Simulation summary

With MVS, we obtain for cubic Rb$_{2}$IrF$_{6}$ (rubidium iridium fluoride) (Fm-3m) a largest local spin magnetic moment μ$_{spin}$ of 0.702 μ_B. Calculations on a (11-20) slab of rhombohedral KUF$_{6}$ (potassium uranium fluoride) (R-3) (t$_{film}$ = 3.8 Å) with EV93 yield a largest local spin magnetic moment μ$_{spin}$ of 1.074 μ_B. With r2SCAN+rVV10, we obtain for a sheet of CrPO5 (P4/n) (2 layers) a largest local spin magnetic moment μ$_{spin}$ of 0.877 μ_B. Calculations on rhombohedral CoOsF$_{6}$ (cobalt osmium fluoride) (R-3) with vdW-DF2 yield a largest local spin magnetic moment μ$_{spin}$ of 2.511 μ_B. Calculations on the neutral Cl vacancy in a sheet of AsSeCl (36 atoms per supercell) with PBEsol yield a largest local spin magnetic moment μ$_{spin}$ of 0.079 μ_B. Calculations on tetragonal TmCrO$_{4}$ (thulium chromium oxide) (I4$_{1}$/amd) with r2SCAN yield a largest local spin magnetic moment μ$_{spin}$ of 1.928 μ_B. With r2SCAN, we obtain for monoclinic TlCuBiCl$_{6}$ (thallium copper bismuth chloride) (C2) a largest local spin magnetic moment μ$_{spin}$ of 0.576 μ_B. With HISS, we obtain for a two-dimensional structure of trigonal MnSbTe (P3m1) (1 monolayer) a largest local spin magnetic moment μ$_{spin}$ of 4.032 μ_B. With r2SCAN, we obtain for the (001) surface of Gd2SCl4 (C2/c) (6.8 Å film) a largest local spin magnetic moment μ$_{spin}$ of 6.994 μ_B. Calculations on Ba2LaRuO6 (P-1) with TM (remark: not the ground state) yield a largest local spin magnetic moment μ$_{spin}$ of 1.998 μ_B. Experiment gives it an ordered moment of 1.96 μB (powder, for Ru, neutron diffraction). Calculations on Hf substituting for Cu in orthorhombic MgCu$_{2}$SiS$_{4}$ (Pmn2$_{1}$) (substituted fraction x = 1/8) with PBEsol (remark: doubtful: differences from other cells or methods may come from unequal k-meshes, smearings or other settings) yield a largest local spin magnetic moment μ$_{spin}$ of 0.285 μ_B. Calculations on the neutral Cd vacancy (site 4 of 4) in trigonal Cd$_{4}$Zn$_{2}$S$_{5}$Se (P3m1) (36 atoms per supercell) with LDA yield a largest local spin magnetic moment μ$_{spin}$ of 0.000 μ_B. With HSE06, we obtain for Hf substituting for Ca in cubic CaF$_{2}$ (calcium fluoride) (Fm-3m) (substituted fraction x = 1/8) (remark: doubtful: two programs disagree under PBEsol) a largest local spin magnetic moment μ$_{spin}$ of 1.023 μ_B. With r2SCAN, we obtain for hexagonal perovskite Ba$_{3}$LaRu$_{2}$O$_{9}$ (remark: doubtful: the run may have ended in a false, metastable or unconverged electronic or spin state) a largest local spin magnetic moment μ$_{spin}$ of 0.887 μ_B. In experiments on it, the ordered moment is 1.4 μB (6-layer polytype, for Ru, 1.6 K, neutron powder diffraction). Calculations on Rb substituting for Ra in Ra2ZrSnO6 (Fm-3m) (1 in 8) with TASK yield a largest local spin magnetic moment μ$_{spin}$ of 0.044 μ_B. With r2SCAN, we obtain for VGaO3 (P63/mmc) a largest local spin magnetic moment μ$_{spin}$ of 1.713 μ_B. With r2SCAN, we obtain for a (110) slab of monoclinic BaSrCrO$_{4}$ (barium strontium chromium oxide) (P2$_{1}$/m) (t$_{film}$ = 8.0 Å) a largest local spin magnetic moment μ$_{spin}$ of 1.593 μ_B. With HSE06, we obtain for rhombohedral BaCo$_{3}$NiO$_{8}$ (barium cobalt nickel oxide) (R-3m) a largest local spin magnetic moment μ$_{spin}$ of 0.286 μ_B. Calculations on monoclinic KV$_{5}$S$_{8}$ (potassium vanadium sulfide) (C2/m) with HSE06 (remark: doubtful) yield a largest local spin magnetic moment μ$_{spin}$ of 1.744 μ_B. With PBEsol+SOC, we obtain for rhombohedral Ca$_{2}$MnI$_{6}$ (calcium manganese iodide) (R-3) a largest local spin magnetic moment μ$_{spin}$ of 4.361 μ_B and a maximum absolute local orbital moment of 0.025 μ_B. With PBEsol, we obtain for the (10-10) surface of Nb2Cu3Al (P63/mmc) (4.3 Å film) (remark: doubtful: a missing or small moment may come from starting with too little spin, or none) a largest local spin magnetic moment μ$_{spin}$ of 0.000 μ_B. Calculations on perovskite MnTiO$_{3}$ with HSE06 (remark: not the ground state) yield a largest local spin magnetic moment μ$_{spin}$ of 4.570 μ_B. Measurements on MnTiO3 (trigonal, R-3) find an ordered moment of 4.55 μB (for Mn, 4.2 K). With HISS, we obtain for σ-Ni$_{2}$P$_{2}$O$_{7}$ (remark: not the ground state) a largest local spin magnetic moment μ$_{spin}$ of 1.803 μ_B. With HSE06, we obtain for perovskite SmScO$_{3}$ a largest local spin magnetic moment μ$_{spin}$ of 4.881 μ_B.